Computed values

## fergusonite lanthanum niobate, under uniaxial strain of +0.8% in the [001] direction
HSE06 hybrid DFT results
calculated band gap: 5.4 eV
lab value: LaNbO4 (C2/c): optical gap 4.35 eV (from a fit that allows for excitons, at an unstated temperature, by diffuse reflectance, on a powder)

## silicon phosphide (#166), at p = 3 GPa
HSE06+D3(BJ) results
remark: doubtful: the gap is so narrow that the bands may be crossed or inverted
calculated band gap: 0.1 eV
lab value: SiP (Cmc21) at ambient pressure: band gap 1.71 eV

## CdPbF6 (#148)
N12 results
calculated band gap: 2.7 eV

## As2SSe2 (R-3m), -2.25% biaxial strain in the (0001) plane, other dimensions held
HSE06+D3(BJ) results
calculated band gap: 0.8 eV
lab value: unstrained As2SSe2 (amorphous): optical gap 1.94 eV

## BaCuGe2 (R-3m), on the lattice of BaPdGe2
HSE06 hybrid DFT results
calculated band gap: 0.0 eV

## TaNbN2 (#189)
r2SCAN meta-GGA results
calculated band gap: 0.0 eV

## TaPd (#129), -3% (001) biaxial strain
r2SCAN meta-GGA results
calculated band gap: 0.0 eV

## SrCa2As2 (#164)
HSE06 hybrid DFT results
calculated band gap: 2.2 eV

## Ga3Al5As8 (P3m1)
GLLB-SC results
calculated band gap: 1.6 eV

## Li2TiCl6 (#148)
r2SCAN+D3(BJ)-ATM results
calculated band gap: 2.4 eV

## Cr2InB (#194), using the Cr2AlB cell parameters
HSE06 hybrid DFT results
calculated band gap: 0.0 eV

## Al5PAsSb3 (Imm2)
HSE06 hybrid DFT results
calculated band gap: 1.6 eV

## Co3PtGeSi3 (#146), using the Co3NiGeSi3 cell parameters
mBEEF results
calculated band gap: 0.0 eV

## In5N3P2 (#160)
HISS results
calculated band gap: 0.0 eV

## LaYMo2N6 (#6), under uniaxial strain of +1.2% in the [001] direction
M06-HF results
calculated band gap: 7.8 eV

## LaMnSbO6 (#149), -1% (10-10) biaxial strain
HSE06 hybrid DFT results
calculated band gap: 4.1 eV

## AuGaSe2 (#84), +2% (110) biaxial strain
HSE06 hybrid DFT results
calculated band gap: 3.3 eV

## GaSb2O4Br (P4/mmm), on the lattice of InSb2O4Br
DFT (PBEsol) results
calculated band gap: 0.8 eV

## Na2TlPS4 (I-42m)
GW (G0W0 from r2SCAN) results
calculated band gap: 4.2 eV

## Pt3C (#167)
MS-B86bl results
calculated band gap: 0.0 eV

## Al2Tl2SSe3 (#156), -2% (0001) biaxial strain
HISS results
calculated band gap: 0.4 eV

## Mg2CdZnTe4 (#8), under uniaxial strain of -0.75% in the [010] direction
r2SCAN meta-GGA results
calculated band gap: 1.9 eV

## KNaTeBr6 (P312), +1% uniaxial strain along [11-20]
B3PW91 results
calculated band gap: 3.7 eV

## Cu2HgSiSeTe3 (#8), under uniaxial strain of -2.4% in the [100] direction
HSE06 hybrid DFT results
calculated band gap: 0.9 eV

## AlInWO6 (P312), +2% biaxial strain in the (10-10) plane
HSE06 hybrid DFT results
calculated band gap: 3.6 eV

## BeZnHgTe3 (#9)
HSE06 hybrid DFT results
calculated band gap: 1.9 eV

## Cu2In2SSe3 (#5)
DFT (PBEsol) results
calculated band gap: 0.0 eV
lab value: CuInSe1.5S0.5 (alloy, I-42d): band gap 1.1 eV (film, 295 K, optical transmission)

## barium aluminate (#5)
DD-RSH-CAM+SOC results
calculated band gap: 7.8 eV
lab value: BaAl2O4 (P63): optical gap 6.5 eV (roughly, at 10 K, by ultraviolet excitation spectroscopy, on a powder)

## In3Al2P4Sb (R3m)
DFT (PBEsol) results
calculated band gap: 0.4 eV

## LuBrI2 (#11), using the LaBrI2 cell parameters
DD-RSH-CAM+SOC results
calculated band gap: 3.4 eV

## 4H-zinc sulfide (#186), at p = 5 GPa
HSE06 hybrid DFT results
calculated band gap: 3.6 eV
lab value: ZnS (4H, P63mc) at ambient pressure: band gap 3.85 eV

## Si4C3Ge (#121)
AM05 results
remark: doubtful: the gap is so narrow that the bands may be crossed or inverted
calculated band gap: 0.0 eV